According to PBE+U, AuGdBaSe₃ (space group Cmcm) has a unit cell dimension a of 4.276 angstrom, a b lattice parameter of 14.30 angstrom and a lattice parameter c of 10.85 angstrom. As measured, it has a = 4.212, b = 14.036, c = 10.657 Å (diffraction, on the paper's own axes).
At the PBE+U level, Rh₄EuB₄ (space group P4₂/nmc) shows a unit cell dimension a of 5.373 angstrom and a lattice parameter c of 7.509 angstrom.
At the DFT-PBEsol level, Pt2AgZn (space group Pmmm) (+2% biaxial strain in the (100) plane) shows a unit cell dimension a of 2.776 angstrom, a b lattice parameter of 3.742 angstrom, a lattice parameter c of 5.873 angstrom, a crystallographic density Dx of 15.34 g/cm^3, an average nearest-neighbour interatomic distance of 2.721 angstrom and a distance from platinum to the closest atom in its first coordination shell of 2.703 angstrom.
According to DFT-PBEsol, CsGeI₃ (space group R3m) (under biaxial strain of -1% in the (112̄0) plane) has a unit cell dimension a of 8.222 angstrom, a lattice parameter c of 10.40 angstrom, a crystallographic density Dx of 4.758 g/cm^3, an average nearest-neighbour interatomic distance of 3.033 angstrom, a distance from iodine to the closest atom in its first coordination shell of 2.763 angstrom and a largest I–ligand distance in the first coordination shell of 2.767 angstrom. As measured, unstrained CsGeI3 (R3m) has a = 8.358, c = 10.61 Å (293 K, diffraction).